Computed values

Ag2ZnSiSSe3 [Cm] (-2.4% biaxial strain in the (100) plane) was studied in PBEsol, where its min. optical phonon freq. at Γ (imag. as negative) equals 33.04 cm⁻¹. Within MACE-MPA-0+D3(BJ) (machine-learned potential), Sn3GeS2Se6 [P3m1] is found to have an isotropic shear modulus μ (Hill approximation) of 17.06 GPa, a polycrystalline Young's modulus (Hill) of 43.17 GPa, an elastic constant C11 of 99.63 GPa, an elastic constant C12 of 34.45 GPa, an elastic constant C13 of 10.79 GPa and an elastic constant C33 of 27.54 GPa. Sc4TiO8 [C2/m] was studied in r2SCAN, where its average volume per atom equals 12.2 Å^3/atom. Co6CuRuAl4 [I4mm] was studied in HSE06 (remark: doubtful: it relaxed to a cell whose proportions differ from the given one's by over 8%), where its magnetic moment equals 0.92 μ_B/atom. Cs2LiCdF6 [I4/mmm] was studied in r2SCAN, where its min. optical phonon freq. at Γ (imag. as negative) equals 79.62 cm⁻¹. Within r2SCAN, Sc3Al2N5 [R-3m] is found to have a min. optical phonon freq. at Γ (imag. as negative) of 124.1 cm⁻¹, an average lattice thermal conductivity at room temperature of 19.38 W/(m·K), a 300 K lattice thermal conductivity (LTC) transverse to the c axis of 20.32 W/(m·K) and an average lattice thermal conductivity of the isotopically pure crystal at room temperature of 19.39 W/(m·K). Within PBEsol+D3, barium trisulfide [Aea2] is found to have an average volume per atom of 26.6 Å^3/atom. As measured, BaS3 (P21212) has a volume of 24.16 Å³/atom (diffraction). W7Cu [C2/m] was studied in HISS, where its DOS near E_F (about ±0.2 eV) equals 0.292 states/eV per atom. Within PET-OMAD-S (machine-learned potential), Na2HgSiS4 [I-42m] (-1.5% uniaxial strain along [110]) (remark: without LO-TO splitting) is found to have an ω_max(Γ) of 530 cm⁻¹. Within PET-MAD-S 1.6 (machine-learned potential), Hf2WAg [P4/mmm] (remark: without LO-TO splitting) is found to have an ω_max(Γ) of 173 cm⁻¹. Within HSE06, rhombohedral barium titanium oxide [R3m] is found to have a calculated electronic band gap of 3.75 eV. Experimentally, BaTiO3 (P4mm) has a band gap of 3.3 eV. silver thioarsenate [Pmn2_1] was studied in LDA (remark: doubtful: it includes the strain energy of another functional's geometry), where its ΔH_f equals -0.10 eV atom⁻¹. Within r2SCAN, Rb2NaP [P6_3/mmc] (+0.75% biaxial strain in the (0001) plane) is found to have a strain-induced change in total energy of 0.421 meV atom⁻¹ and a mean in-plane stress σ_∥ (positive = tensile) of 0.265 GPa. ScAl2Si [I4/mmm] was studied in r2SCAN, where its ΔH_f equals -0.41 eV atom⁻¹. Within GW (G0W0@HSE06), tin sesquioxide [C2/m] is found to have a calculated electronic band gap of 2.75 eV. Ta3Fe3Ni3Al2Ga [Imm2] was studied in HISS (remark: doubtful: it includes the strain energy of another functional's geometry), where its TaFeNiAl–TaFeNiGa mixing energy (F-43m endmembers as reference) equals 0.051 meV atom⁻¹.